Computed values

Task: estimate the rVV10 result for GaTe (R-3m, rhombohedral).
Answer: volume per atom 31.7 A^3/atom
Experiment gives GaTe (C2/m) a volume of 29.94 Å³/atom (diffraction).

Task: estimate the HSE03 result for ClFK (I4/mmm, tetragonal).
Answer: volume per atom 22.8 A^3/atom

Q: What does PET-OMAD-S (machine-learned potential) give for AlTi (Pmma, orthorhombic)?
A: The volume per atom is 15.7 A^3/atom.

Task: estimate the LDA result for H2K2S (C2/c, monoclinic).
Answer: volume per atom 18.5 A^3/atom

Task: estimate the r2SCAN result for ordered Ba0.5Ca0.5O2 (C2/m, monoclinic).
Answer: volume per atom 14.9 A^3/atom

Q: What does r2SCAN give for IrCoGeSi (Pmn21)?
A: The volume per atom is 13.5 A^3/atom.

Q: What does PBEsol give for AuPt2 (P-3m1, trigonal)?
A: The volume per atom is 15.6 A^3/atom.

Task: estimate the r2SCAN+rVV10 result for HfPtSi (P63mc, hexagonal).
Answer: volume per atom 16.7 A^3/atom
Experimentally, HfPtSi (Pnma) has a volume of 15.91 Å³/atom (diffraction).

Task: estimate the BEEF-vdW result for As2CoRuSr (I-4m2, tetragonal).
Answer: volume per atom 19.6 A^3/atom

Task: estimate the PET-OMat-S (machine-learned potential) result for As5Ga6InSb2 (Imm2, orthorhombic) (at 3 GPa).
Answer: volume per atom 25.0 A^3/atom

Q: What does MACE-MPA-0 (machine-learned potential) give for CaCoFePSi (Imm2, orthorhombic)?
A: The volume per atom is 14.7 A^3/atom.

Task: estimate the r2SCAN result for As2BaCu4 (R-3m, rhombohedral).
Answer: volume per atom 17.9 A^3/atom
Measurements on it find a volume of 18.09 Å³/atom (diffraction).

Q: What does PBE0 give for BInN4Sc2 (Pm, monoclinic)?
A: The volume per atom is 12.3 A^3/atom.

Task: estimate the PBEsol result for ordered CeMnSi0.25Ge0.75 (I4mm, tetragonal) (at 5 GPa).
Answer: volume per atom 17.6 A^3/atom

Q: What does r2SCAN give for ordered Sc0.25Ga0.25Al0.5N (Cmmm, orthorhombic) (+1.5% uniaxial strain along [100])?
A: The volume per atom is 9.5 A^3/atom.

Q: What does r2SCAN give for Rh5Cd (P4/mmm)?
A: The volume per atom is 14.5 A^3/atom.

Task: estimate the PBEsol result for ordered AlP0.5As0.5 (P3m1, trigonal) (-2.4% biaxial strain in the (0001) plane).
Answer: volume per atom 20.9 A^3/atom

Q: What does HSE06+D3(BJ) give for Se4Sn2Te2Zr (P3m1, trigonal) (+0.75% biaxial strain in the (0001) plane)?
A: The volume per atom is 26.1 A^3/atom.

Task: estimate the r2SCAN result for Zn3In2O6 (R3m).
Answer: volume per atom 12.7 A^3/atom

Q: What does HSEsol give for SnTi3 (Pm-3m, cubic) (+1% uniaxial strain along [111])?
A: The volume per atom is 17.4 A^3/atom.

Task: estimate the r2SCAN result for ordered Ge0.4Si0.6 (R-3m, rhombohedral).
Answer: volume per atom 21.1 A^3/atom

Task: estimate the PBEsol result for C2Ta3 (P4/mbm, tetragonal).
Answer: volume per atom 11.8 A^3/atom

Q: What does BEEF-vdW give for Ge3SSeTe4 (P3m1) (remark: doubtful: it relaxed to a cell whose proportions differ from the given one's by over 8%)?
A: The volume per atom is 29.5 A^3/atom.

Task: estimate the PBEsol result for beta-BaZn2As2 (I4/mmm).
Answer: volume per atom 22.1 A^3/atom
As measured, BaZn2As2 (Pnma) has a volume of 23.19 Å³/atom (diffraction).